DFT results

crystal	space group	system	method	remark	result	lab value
ordered Ba0.5Sr0.25Ca0.25TiO3	Imm2	-	rigid-ion Morse (force field)	doubtful	Debye temperature from elastic constants 592.2 K	-
Al3Sn	I4/mmm	V(Al)^{0} (site 1 of 2), 32 atoms per supercell	PBE	-	near-Fermi-level density of states (DOS, window half-width ≈ 0.4 eV) 0.467 states/eV per atom	-
ordered Cd0.75Zn0.25Se (010)	Cm	10.5 Å thick	PET-OMAD-S+D3(BJ) (machine-learned potential)	-	E_surf 0.53 J m⁻²	-
trirutile MgTa2O6 (001)	-	18.4 Å thick	HSE06@PBE	-	calculated band gap 4.70 eV	bulk MgTa2O6 (P42/mnm): band gap 4.28 eV (absorption edge in optical transmission)
CsKNaAlH6	F-43m	-	PBEsol	-	me* 0.38 mₑ	-
Ge5Si	P3m1	In(Si), 1 of 4 replaced	r2SCAN	doubtful: it includes the strain energy of another functional's geometry	substitutional energy 0.63 eV	-
Si	I41/amd	neutral Cu interstitial, under -0.8% of biaxial strain in the (001) plane, 32-atom cell, from the pure elements	PBEsol	-	energy of formation 1.32 eV	-
Hf2PtCu	P4/mmm	(110) surface, 9.4 Å film	optB88-vdW	doubtful: it includes the strain energy of another functional's geometry	E_surf 1.81 J m⁻²	-
Ti3Pt3Ge2Si	P3m1	(11-20) surface, 8.4 Å film	PET-OMat-S (machine-learned potential)	-	E_surf 1.87 J m⁻²	-
Na4HgP2	R-3m	Si(P), 1 of 8 replaced	AM05	doubtful: the moment doesn't fit the electron count, so bands are partly filled on this k-mesh	total magnetization of the cell 0.778 μB; maximum local spin moment 0.345 μB	-
L12 Fe3Ni	-	-	PBE	doubtful: it includes the strain energy of another functional's geometry	ΔH_mix from the Fm-3m end members Fe and Ni -48.83 meV per atom	-
In6PNAs2Sb2	P1	-	PBE	-	density 5.519 g/cm^3; average nearest-neighbor distance 2.481 Å; lattice constant a 7.437 Å; unit-cell edge length b 7.446 Å; c 7.477 Å; P–neighbour distance averaged over the 4 closest atoms 2.610 Å	-
1T-TiTe2	-	2D sheet, 3-layer stack	PBE+D3(BJ)	-	work function φ 4.83 eV	TiTe2 (1T-CdI2 type, P-3m1): work function 5.5 eV ((001) face, very-low-energy electron diffraction)
wurtzite MgO	P63mc	(11-20) surface, 16.5 Å film	rigid-ion Morse (force field)	-	E_surf 1.28 J m⁻²	MgO (Fm-3m): surface energy 1.2 J/m² (298 K)
GaAlN2	P3m1	(11-20) surface, 7.9 Å film	PBE+D3	-	electron affinity (EA) 3.53 eV	-
Ti2CO2 (100)	I-4m2	9.8 Å thick	PBEsol	-	average nearest-neighbor distance 1.884 Å; slab thickness d between the centres of the outermost atoms 8.918 Å; shortest interatomic distance 1.790 Å	-
RbLi4La	P6/mmm	-	AM05	-	cell volume per atom 35.3 Å³ per atom	-
CrCo2	I4/mmm	(001) surface, 10.3 Å film	PBEsol	doubtful	average nearest-neighbor distance 2.391 Å; slab thickness d between the centres of the outermost atoms 8.445 Å; shortest interatomic distance 2.371 Å	-
Ga2Al2N3P	P3m1	(11-20) surface, 5.0 Å film	PBE	-	VBM depth below vacuum 5.19 eV	-
ScHf2Zr2AlN2	P3m1	-	PBEsol	-	density 7.968 g/cm^3; average nearest-neighbor distance 2.447 Å; lattice constant a 3.215 Å; c 14.89 Å; Hf–neighbour distance averaged over the 3 closest atoms 2.230 Å; Zr–neighbour distance averaged over the 3 closest atoms 2.256 Å	-
ScAl4InN6	C2/m	-	SCAN	-	harmonic mean of the directional hole effective masses 0.486 mₑ	-
cubic perovskite MgRbF3	Pm-3m	-	PBE	-	Hill shear modulus 41.06 GPa; VRH Young's modulus 101.6 GPa; stiffness matrix element C11 109.8 GPa; stiffness matrix element C12 41.93 GPa; stiffness matrix element C44 46.65 GPa; νH 0.238	-
TaB	Fm-3m	(001) surface, 4.6 Å film	PBEsol	-	calculated band gap 0.00 eV	bulk TaB (Cmcm): band gap 0 eV (a metal, no gap)
orthorhombic CaSnO3 (001)	-	5.6 Å thick	PBE	-	calculated lowest direct bandgap 1.891 eV	-